Computed values

Crystal & Space group & Case & Functional & Remark & Result & observed \\
\hline
ZrTaN$_2$ & P-3m1 & (10-10) face, 7.8 Å thick layer & optB88-vdW & - & density of states within about 0.2 eV of the Fermi level 0.511 states/eV per atom & - \\
LiMnAs & P4/nmm & (100) face, 3.8 Å thick layer & DFT-PBEsol & not the ground state & surface energy 0.9 J/m2 & - \\
HfNb$_2$TiC$_4$ & C2/m & (010) face, 6.3 Å thick layer & DFT-r2SCAN & - & work function 3.8 eV & - \\
WMo$_2$Si$_6$ & C222 & (001) face, 13.2 Å thick layer & SevenNet-0 (machine-learned potential) & - & surface energy 0.9 J/m2 & - \\
HfTi$_2$N$_3$ & R32 & - & DFT-PBEsol & - & energy of formation -1.6 eV/atom & - \\
vacancy-ordered double perovskite K$_2$PtBr$_6$ & - & - & DFT (LDA) & - & lattice constant a 9.991 Å & a = 10.293 Å (experimental value quoted from Wruk et al.) \\
B2 ScAg & Pm-3m & (110) face, 9.6 Å thick layer & r²SCAN+rVV10 & doubtful: it includes the strain energy of another functional's geometry & surface energy 1.4 J/m2 & - \\
Ca$_3$Zr$_3$Sn$_2$C$_2$ & P-4m2 & neutral Zr vacancy ($\mathrm{V_{Zr}}$) (site 1 of 2), periodic cell with 30 atoms & DFT-PBEsol & - & mean outward shift of the defect site's first shell of neighbours 0.302 Å; largest shift of a host atom 0.390 Å & - \\
AlIn$_3$As$_4$ & P-43m & - & MACE-MPA-0 (machine-learned potential) & - & energy of formation -0.3 eV/atom & - \\
LuNbO$_4$ & P2$_1$ & (001) face, 5.3 Å thick layer & DFT-PBE & - & electron affinity 1.5 eV & - \\
ZrTiO$_4$ & I-4m2 & Bi substituting for Ti ($\mathrm{Bi_{Ti}}$), 1 of 5 replaced & DFT-PBEsol & - & lattice constant a 3.926 Å; lattice constant c 10.39 Å; mean distance from the doped site to its 6 nearest neighbours 2.196 Å; change in volume per atom 4.499 % & - \\
YSc$_4$N$_5$ & I4/m & - & PET-MAD-S 1.6 (machine-learned potential) & - & bulk modulus 180 GPa & - \\
ZrO$_2$ & P4$_2$/nmc & - & optB88-vdW & - & calculated band gap 4.1 eV & band gap 5.8 eV (tetragonal) \\
Ru$_2$Rh & C2/m & - & SevenNet-0 (machine-learned potential) & - & volume 14 Å³/atom & - \\
PbSiGe$_2$ & R3m & (11-20) face, 10.4 Å thick layer & DFT-PBEsol & - & work function 4.6 eV & - \\
Ba2Ca2LiMg3Zn4 & Pm & - & SevenNet-0 (machine-learned potential) & - & shear modulus (Hill average) 7.59 GPa; Young's modulus (Hill average) 20.67 GPa; highest zone-centre vibration of the computed cell 261.2 cm⁻¹; energy of mixing from BaCaMg2Zn2 and BaCaLi2Zn2 in the Amm2 structure -4.303 meV/atom & - \\
Ga$_2$AlP$_2$As & P3m1 & (11-20) face, 7.9 Å thick layer & PBE+D3(BJ) & - & ionization energy 5.4 eV & - \\
Ca3SiO & Imma & N substituting for O, 25% N & DFT-PBEsol & - & calculated gap between filled and empty levels 0.000 eV & - \\
Sb$_4$As$_2$PNF$_2$ & Cm & - & DFT-PBE & - & density 5.051 g/cm³; mean distance to the nearest neighbour 2.210 Å; lattice constant a 11.33 Å; lattice constant b 3.835 Å; lattice constant c 11.97 Å; β of the conventional cell 114.4 ° & - \\
AlGa$_3$As$_3$Sb & Pmm2 & - & GFN1-xTB (tight binding) & - & volume 25 Å³/atom & - \\
orthorhombic Mg3SSeTe & Imm2 & (100) facet, 10.7 Å film & DFT-HSE06 & - & calculated smallest direct gap 2.952 eV & - \\
hcp Cu & P63/mmc & - & LDA (VWN) & - & density of states within about 0.4 eV of the Fermi level 0.317 states/eV per atom & - \\
NbWMo & P3m1 & - & DFT-PBE & doubtful: it includes the strain energy of another functional's geometry & energy of formation -0.1 eV/atom & - \\
L10 PdPt & - & - & r²SCAN+rVV10 & - & density of states within about 0.2 eV of the Fermi level 1.779 states/eV per atom; mean Fermi velocity 3.372 10⁵ m/s & - \\